Simulation summary

| formula | symmetry | functional | result | observed |
|---|---|---|---|---|
| ScPdSr2O6 | P21/c, #14 | HSE06 | electronic permittivity 14.2; refractive index 3.77; birefringence 0.721; reflectance below the gap 0.338; electronic polarisability 24.6 Å³ per formula unit | - |
| CoNa2Se2 | Ibam, #72 | r²SCAN and HSE06 | electronic permittivity 4.78; ionic permittivity 4.72; refractive index 2.19; birefringence 0.275; reflectance below the gap 0.139; electronic polarisability 15.3 Å³ per formula unit | - |
| Ag2SrO2 | I41/amd, #141 | HSE06 | electronic permittivity 4.98; refractive index 2.23; birefringence 0.054; reflectance below the gap 0.145; electronic polarisability 11.4 Å³ per formula unit | - |
| AgGaS2 | Pna21 | r²SCAN | electronic permittivity 6.13; ionic permittivity 2.76; refractive index 2.48; birefringence 0.053; reflectance below the gap 0.180; electronic polarisability 13.0 Å³ per formula unit | AgGaS2 (I-42d): electronic permittivity = 5.7 (optical reflectivity), size of the birefringence = 0.054 (at 10600 nm); AgGaS2 (chalcopyrite, I-42d): refractive index = 2.4 (mid-infrared) |
| MnYTeO6 | C2/c, #15 | HSE06 | electronic permittivity 3.86; refractive index 1.96; birefringence 0.217; reflectance below the gap 0.106; electronic polarisability 13.1 Å³ per formula unit | - |
| monoclinic CoGeO3 | - | HSE06 | electronic permittivity 3.67; refractive index 1.92; birefringence 0.053; reflectance below the gap 0.099; electronic polarisability 6.23 Å³ per formula unit | - |
| cubic double perovskite BiKRb2F6 | - | HSE06 | electronic permittivity 2.09; refractive index 1.45; birefringence 0.000; reflectance below the gap 0.033; electronic polarisability 13.6 Å³ per formula unit | - |
| KLuW2O8 | C2/c | r²SCAN | electronic permittivity 4.14; ionic permittivity 8.83; refractive index 2.03; birefringence 0.084; reflectance below the gap 0.116; electronic polarisability 18.8 Å³ per formula unit | refractive index = 2.03 (monoclinic I2/c, at 1000 nm, middle principal value) |